Within MVS, AlNbO4 (aluminum orthoniobate) (space group Pnc2, orthorhombic) is found to have a hole effective mass (harmonic mean over directions) of 2.035 m₀. Within PBEsol, LaPdNiP2 (space group I-4m2, tetragonal) is found to have a formation energy from the elements of -1.04 eV per atom. Within HLE17, Y2O2BrI (space group P4mm) (+6.75% shear strain between [110] and [001]) is found to have a calculated lowest direct bandgap of 4.673 eV. NiSi (nickel monosilicide) (space group Pmmn, orthorhombic) (+1.5% shear strain between [010] and [100]) was studied in r2SCAN (remark: without LO-TO splitting), where its ω_max(Γ) equals 422 cm^-1. In the lab, NiSi (Pnma) shows a highest zone-centre phonon of 398 cm⁻¹ (film, Raman scattering at room temperature).